Computed values

| Formula | Symmetry | measured | Functional | Calculated E$_g$ [eV] |
|---|---|---|---|---|
| Ti$_6$MnCu | I4/mmm | - | r²SCAN | 0.00 |
| Ba$_2$Ti$_3$O$_8$ | C2/m | - | HSE06 | 4.32 |
| Ag4SeF2 | Fdd2 | - | r²SCAN | 0.00 |
| SrTiO$_3$ | Imma | SrTiO3 (Pm-3m): band gap = 3.2 eV (powder, photoelectrochemical photocurrent spectrum) | GW (G0W0 from r2SCAN) | 3.66 |
| Ti2Nb4C3S3 | C2/c | - | r²SCAN | 0.00 |
| C$_6$H$_{15}$NO$_4$ | P-3 | - | r2SCAN+rVV10 | 5.94 |
| Y2SiO5 | P21/c | Y2SiO5 (C2/c): optical gap = 6.69 eV (8 K) | HSE06 | 6.52 |
| Zr$_2$CoNiSb$_2$ | I-42d | - | HSE06 | 0.00 |
| NiPt$_2$Se$_6$ | C2/m | - | HSE06 | 0.17 |
| CrSAt | Pmmn | - | HSE06 | 0.97 |
| Mn$_2$P$_5$O$_{16}$ | P2/c | - | HSE06 | 0.29 |
| Na$_2$Rh$_3$O$_6$ | C2/m | - | r²SCAN | 0.00 |